Simulation summary

compound; symmetry; system; measured; functional; remark; highest optical phonon frequency at Γ [1/cm]
rhombohedral Sn2SrBaH12; #166; -; -; SevenNet-0 (machine-learned potential); without LO-TO splitting; 1675
trigonal Ti2WV3C6; #164; -; -; PET-OMAD-S (machine-learned potential); without LO-TO splitting; 718
diarsenic triselenide; -; sheet, ε_biax = +1.2% in plane; -; MACE-MPA-0 (machine-learned potential); without LO-TO splitting; 254
trigonal Ga2AlN2P; #156; -; -; MACE-MPA-0 (machine-learned potential); without LO-TO splitting; 587
tetragonal ZnHg2Te3; #139; -; -; MACE-MPA-0 (machine-learned potential); without LO-TO splitting; 100
trigonal In3Co2; #164; -; -; PET-OMat-S (machine-learned potential); without LO-TO splitting; 216
monoclinic HgKS; #12; -; -; DFT (PBEsol); without LO-TO splitting; 218
hexagonal Ga3Al3Cd2Fe; #189; -; -; MACE-MPA-0 (machine-learned potential); without LO-TO splitting; 254
orthorhombic Ga2BN3; #44; at p = 7.5 GPa; -; DFT (PBEsol); without LO-TO splitting; 950
orthorhombic InCu2Sm2; #65; -; -; MACE-MPA-0 (machine-learned potential); without LO-TO splitting; 163
cubic IrZr3; #223; -; -; SOGGA; without LO-TO splitting; 258
tetragonal Bi8CoZnRh2; #139; -; -; HSE06 hybrid DFT; without LO-TO splitting; 139
CoPt7; Fm-3m; -; -; DFT (PBEsol); without LO-TO splitting; 211
Cs2Rb2HgSb2; R-3m; -; -; PET-MAD-S 1.6 (machine-learned potential); without LO-TO splitting; 191
orthorhombic ordered Ge0.25Si0.75O2; #65; constrained to the SnSi3O8 lattice; -; DFT (PBEsol); without LO-TO splitting; 817
cubic AgFr2F6; #225; -; -; PET-MAD-S 1.6 (machine-learned potential); without LO-TO splitting; 485
rhombohedral Tl3AsS3; #160; (0001)-plane biaxial strain: -0.8%; unstrained Tl3AsS3 (R3m): highest zone-centre phonon 357 cm⁻¹ (powder, 77 K, infrared absorption); DFT (PBEsol); without LO-TO splitting; 343
tetragonal FeSc2Mg; #123; (001)-plane biaxial strain: -2%; -; r2SCAN meta-GGA; without LO-TO splitting; 277
tetragonal Y2La2O4I3Br; #107; -; -; MACE-MPA-0+D3(BJ) (machine-learned potential); without LO-TO splitting; 538
MgSn2P2; R-3m; -; -; PET-MAD-S 1.6 (machine-learned potential); without LO-TO splitting; 288
cubic HgKCl3; #221; -; -; PET-MAD-S 1.6 (machine-learned potential); without LO-TO splitting; 242
tetragonal MoTa2Ti; #123; -; -; EAM (force field); without LO-TO splitting; 242
orthorhombic Bi4Sc5Se; #71; -; -; SevenNet-l3i5 (machine-learned potential); without LO-TO splitting; 193
monoclinic C26H28N4O2; #14; at p = 0.5 GPa; -; r2SCAN+D3(BJ); "doubtful: the cell isn't fully relaxed; without LO-TO splitting"; 3223